DFT results

## Li3Sb in P63/mmc, (11-20) surface, 6.8 Å film
DFT (LDA) results
conduction band minimum below the vacuum level: 3.53 eV
experiment: Li3Sb (hexagonal, P63/mmc): electron affinity 2.9 eV (n-type photocathode)

## Sb₂S₃ in #166, two-dimensional (2D) nanosheet, 2 layers
DFT (LDA) results
conduction band minimum below the vacuum level: 5.46 eV

## InGa₃Se₄ in #11, two-dimensional (2D) nanosheet, 3 layers
r2SCAN+D3(BJ) results
remark: doubtful
conduction band minimum below the vacuum level: 3.98 eV

## WMoO₆ in #26, two-dimensional (2D) nanosheet, 2 layers
r2SCAN+rVV10 results
remark: doubtful
conduction band minimum below the vacuum level: 8.14 eV

## beta-Si₃N₄(0001), 7.3 Å film
DFT-PBEsol results
conduction band minimum below the vacuum level: 3.95 eV
experiment: Si3N4 (amorphous): electron affinity 2.1 eV

## scheelite-type SrMoO4 in I41/a, (001) surface, 12.2 Å film
DFT (LDA) results
conduction band minimum below the vacuum level: 3.70 eV

## wurtzite GaP(112̄0) in #186, 3.8 Å film
HSE06@PBE results
conduction band minimum below the vacuum level: 3.55 eV
experiment: GaP (F-43m): electron affinity 3.8 eV

## Ga4AlAs5 in I-4, (100) surface, 9.0 Å film
PBE+D4 results
conduction band minimum below the vacuum level: 4.05 eV

## CaCuAlSb2 in P3m1, (11-20) surface, 6.6 Å film
DFT-PBE results
conduction band minimum below the vacuum level: 3.80 eV

## R-Nb2O5 in C2/m, (100) surface, 12.9 Å film
DFT-PBEsol results
conduction band minimum below the vacuum level: 4.33 eV
experiment: Nb2O5 (phase not stated): electron affinity 4.33 eV

## MgZnO₂(112̄0) in #166, 7.4 Å film
DFT (LDA) results
conduction band minimum below the vacuum level: 3.97 eV

## K₃GaP₂(110) in #15, 14.6 Å film
HSE06@PBE results
conduction band minimum below the vacuum level: 2.17 eV

## In₅N₄As(100) in #44, 7.3 Å film
AM05 results
conduction band minimum below the vacuum level: 4.29 eV

## Al₃P₂As(112̄0) in #156, 5.9 Å film
DFT (LDA) results
conduction band minimum below the vacuum level: 5.37 eV

## 3C-SiC(110) in #216, 20.1 Å film, hydrogen-capped
DFT-PBEsol results
conduction band minimum below the vacuum level: 3.61 eV

## Si(001), 13.6 Å film, hydrogen-capped
DFT-PBE results
conduction band minimum below the vacuum level: 3.92 eV

## rutile SnO2 in P42/mnm, (101) surface, 10.8 Å film
DFT-PBE results
conduction band minimum below the vacuum level: 6.61 eV
experiment: SnO2 (P42/mnm): electron affinity 4.8 eV

## HfZrSnSe6, sheet
DFT-PBE results
conduction band minimum below the vacuum level: 5.66 eV

## wurtzite HgS(101̄0), 3.7 Å film
DFT-r2SCAN results
conduction band minimum below the vacuum level: 4.48 eV

## InS in P63/mmc, sheet, 3 layers
r2SCAN+rVV10 results
conduction band minimum below the vacuum level: 4.60 eV

## matlockite-type BaFI in P4/nmm, (100) surface, 11.5 Å film
DFT-r2SCAN results
conduction band minimum below the vacuum level: 1.03 eV

## AlBNSb(112̄0) in #156, 5.1 Å film
DFT-r2SCAN results
conduction band minimum below the vacuum level: 4.33 eV

## TiVO₄(100) in #31, 4.4 Å film
DFT-PBE results
conduction band minimum below the vacuum level: 5.31 eV

## GeSSe, two-dimensional (2D) nanosheet
DFT-HSE06 results
remark: doubtful
conduction band minimum below the vacuum level: 5.25 eV